Simulation summary

According to GLLB-SC, BaAlGaSe4 (Ama2) (ε_[001] = -1.5%, uniaxial) has a calculated smallest valence-to-conduction band gap at the same k-point of 4.261 eV.

At the HSE06 hybrid DFT level, TaZrCrRu (P4mm) shows a V/N of 16.3 Å3/atom.

According to DFT (PBEsol), Si3C2 (Cm) (-1.6% biaxial strain in the (001) plane) has a N(E) within ~0.2 eV of EF of 0.141 states/eV per atom, a strain-induced change in total energy of 5.121 meV atom⁻¹ and a mean in-plane stress (negative in compression) of -4.499 GPa.

At the MACE-MPA-0 (machine-learned potential) level, HfTiO (P3m1) shows a softest optical mode frequency at q = 0 (negative if unstable) of 114.4 cm^-1.

According to DFT (PBEsol), Ba3WO6 (R-3) has a polycrystalline shear modulus in the Voigt-Reuss-Hill approximation of 23.55 GPa, a polycrystalline Young's modulus (Hill) of 64.94 GPa, a C11 of 131.6 GPa, a C12 of 67.93 GPa, a C13 of 72.35 GPa and a C33 of 116.1 GPa.

According to MACE-MPA-0 (machine-learned potential), CsRbCd2Bi2 (P4mm) has a heat of formation of -0.34 eV/atom.

At the vdW-DF3-opt2 level, Mg2Cd2ZnSe5 (Imm2) shows an electron effective mass m* of 0.12 m0.

At the PET-OMAD-S (machine-learned potential) level, Na2ZnPbSeS3 (Cm) (remark: without LO-TO splitting) shows a highest Γ-point phonon frequency of 287 cm^-1.

According to r2SCAN meta-GGA, ordered SnSe0.25Te0.75 (R-3m) (remark: without LO-TO splitting) has a highest Γ-point phonon frequency of 140 cm^-1.

According to HSE06 hybrid DFT, MoAu3 (R-3m) has a softest optical mode frequency at q = 0 (negative if unstable) of 39.98 cm^-1.

According to DFT-LDA, Ca3PbS4 (P4/mmm) (at 2 gigapascals) (remark: doubtful) has a direction-averaged optical dielectric constant of 8.111 and a directionally averaged long-wavelength refractive index of 2.848.

According to r2SCAN meta-GGA, strontium magnesium tungstate (P-1) has a softest optical mode frequency at q = 0 (negative if unstable) of 26.40 cm^-1.

At the HSE06 hybrid DFT level, GdIr2Ga2 (I4/mmm) shows a magnetization M of 1.44 μB per atom.

According to PET-OMat-S (machine-learned potential), Mn2OSe (I-42d) (remark: not the ground state) has a V/N of 19.5 Å3/atom.

According to BLYP, IrPdO4 (Cmmm) (+0.75% equibiaxial strain in (001)) has a magnetization M of 0.02 μB per atom.

At the HSE06 hybrid DFT level, Pb2Sn2Se2STe (Cm) (+3% equibiaxial strain in (001)) shows a calculated VBM–CBM gap of 0.55 eV.

According to r2SCAN meta-GGA, chalcopyrite-type zinc tin antimonide has a lattice parameter a of 6.311 Å, a c lattice constant of 12.67 Å, a density of 5.628 g/cm^3, a mean nearest-neighbour distance of 2.692 Å, a d_min(Sn–first shell) of 2.834 Å and a longest Sn–neighbour distance in the first coordination sphere of 2.834 Å. Experimentally, it has a = 6.273, c = 12.546 Å (chalcopyrite, 298 K) and a density of 5.752 g/cm³ (chalcopyrite, X-ray).

At the LAK level, lithium hexafluorohafnate (P-31m) shows a V/N of 10.7 Å3/atom. As measured, it has a volume of 11.06 Å³/atom (293 K, diffraction).

At the r2SCAN meta-GGA level, Ag2PbTe3 (Imm2) shows a density of 6.439 g/cm^3, a mean nearest-neighbour distance of 2.789 Å, a lattice parameter a of 4.689 Å, a cell parameter along the b axis of 13.81 Å, a c lattice constant of 6.418 Å and a ⟨dNN⟩ (Ag site, 4-fold coordination) of 2.776 Å.

According to DFT-LDA, Au3Ag (Cmmm) has a N(E) within ~0.4 eV of EF of 0.292 states/eV per atom.

At the PET-MAD-S 1.6 (machine-learned potential) level, Rb2NbSeCl5 (I4mm) shows a C44 of 10.09 GPa, a Poisson's ratio (Voigt–Reuss–Hill average) of 0.278, an isotropic aggregate VP of 2.766 km s⁻¹, a polycrystalline shear wave velocity of 1.533 km s⁻¹ and a Debye temperature derived from elastic moduli of 165.2 K.

At the HISS level, CaPb2I6 (C2/m) shows a calculated smallest valence-to-conduction band gap at the same k-point of 3.605 eV.

At the optB88-vdW level, Pd2AuAgSn (P3m1) (in the unit cell of Pd2AuInSn) shows a N(E) within ~0.2 eV of EF of 0.439 states/eV per atom.

According to optB88-vdW, Hg7S2Se2Te3 (C2/m) has a N(E) within ~0.4 eV of EF of 0.443 states/eV per atom.